Calculated properties

Task: estimate the r2SCAN result for SnBaGeO<sub>5</sub> (C2/c, monoclinic).
Answer: cell volume per atom 14.4 Å³ per atom

Task: estimate the r2SCAN result for FeLa<sub>4</sub>Si<sub>5</sub>O<sub>18</sub> (Pm, monoclinic).
Answer: ΔH<sub>f</sub> -3.13 eV per atom

Q: What does r2SCAN give for Rh<sub>2</sub>Ru (Amm2, orthorhombic)?
A: The modulus of elasticity in shear is 187 GPa and the elastic modulus (E) is 464 GPa.

Task: estimate the r2SCAN result for ZnAg<sub>2</sub>SiSeS<sub>3</sub> (Cm, monoclinic).
Answer: calculated smallest direct band-gap energy E<sub>g</sub>,dir 1.51 eV

Q: What does r2SCAN give for the Zr<sub>2</sub>YN<sub>3</sub> (110) surface (I4/mmm, tetragonal) (remark: on (110), with the saddle 0.67 eV below the gas)?
A: The energy barrier for dissociating gaseous H<sub>2</sub>O on the surface (r²SCAN) is 0.00 eV.

Task: estimate the r2SCAN result for the AlGdSi (112) surface (I4<sub>1</sub>md, tetragonal).
Answer: E<sub>surf</sub> 1.11 J/m^2

Q: What does r2SCAN give for NaZr4S8 (R-3m)?
A: The cell volume per atom is 24.4 Å³ per atom.

Task: estimate the r2SCAN result for the (110) surface of MgIr2Al (Fm-3m).
Answer: vacuum work function 4.60 eV

Task: estimate the the study of doping limits (r2SCAN, against HSE06's band edges) result for Sn<sub>3</sub>Zn<sub>3</sub>Cu<sub>6</sub>Se<sub>4</sub>S<sub>8</sub> (Cm, monoclinic).
Answer: n-type doping limit below the conduction band minimum 0.39 eV and VBM-referenced Fermi energy at the hole-doping limit 0.07 eV

Task: estimate the HSE06 result for strontium metasilicate (SrSiO<sub>3</sub>) (P-1, triclinic).
Answer: calculated E<sub>g</sub> 6.26 eV

Task: estimate the r2SCAN+rVV10 result for Mg<sub>2</sub>P<sub>2</sub>Se<sub>6</sub> (C2/m, monoclinic).
Answer: cell volume per atom 24.1 Å³ per atom
In experiments on Mg2P2Se6 (R-3), the volume is 23.91 Å³/atom (diffraction).

Task: estimate the the study of adsorption in HSE06+D4 (starting from r2SCAN+rVV10's structures) result for the Sb<sub>2</sub>AsS<sub>2</sub> (20-1) surface (C2/m, monoclinic).
Answer: CO adsorption energy (HSE06+D4) -0.21 eV

Task: estimate the r2SCAN+rVV10 result for LaSi<sub>3</sub>N<sub>5</sub> (P2<sub>1</sub>2<sub>1</sub>2<sub>1</sub>, orthorhombic).
Answer: bulk modulus 179 GPa

Task: estimate the r2SCAN+rVV10 result for SnHgCu<sub>2</sub>Te<sub>2</sub>Se<sub>2</sub> (C2, monoclinic).
Answer: density 6.62 g/cc, formation energy ΔE<sub>cp</sub> relative to the most competing phases 24 meV/atom, cohesive energy E<sub>c</sub> 3.07 eV per atom and DOS at E<sub>F</sub> 0.01 per eV per atom

Q: What does PBEsol give for the Heusler InNi<sub>2</sub>Mg (221) surface (no spin)?
A: The vacuum work function is 4.05 eV.

Task: estimate the r2SCAN result for the MnZrGe (101) surface (Pnma, orthorhombic) (remark: on (101), nearest to Mn).
Answer: r2SCAN dissociative adsorption energy of H<sub>2</sub> (adjacent fragments) -2.16 eV

Q: What does r2SCAN give for the BiGd<sub>3</sub>O<sub>3</sub> (100) surface (C2/m, monoclinic)?
A: The vacuum work function is 2.26 eV.

Task: estimate the r2SCAN result for Ti5Hg2C3 (R-3m).
Answer: bulk modulus 153 GPa

Task: estimate the r2SCAN result for double perovskite Ba2ScNbO6 (Fm-3m).
Answer: density 6.04 g/cc, formation energy ΔE<sub>cp</sub> relative to the most competing phases -88 meV/atom and cohesive energy E<sub>c</sub> 6.58 eV per atom

Q: What does r2SCAN give for the ordered Ge<sub>0.5</sub>Si<sub>0.5</sub>O<sub>2</sub> (100) surface (Cmmm, orthorhombic)?
A: The E<sub>surf</sub> is 1.28 J/m^2.

Q: What does r2SCAN give for LaNi4Pt (Cmmm)?
A: The net spin moment is 0.29 μB/atom.

Task: estimate the r2SCAN result for Zn<sub>3</sub>Dy<sub>5</sub> (I4/mcm, tetragonal).
Answer: mean energy for a set of vacant lattice sites 1.12 eV

Task: estimate the r2SCAN result for La2Pd3In4 (Pnma).
Answer: cell volume per atom 23.0 Å³ per atom

Task: estimate the r2SCAN+rVV10 result for the AgCsSe<sub>4</sub> (011) surface (P2<sub>1</sub>2<sub>1</sub>2<sub>1</sub>, orthorhombic).
Answer: E<sub>surf</sub> 0.26 J/m^2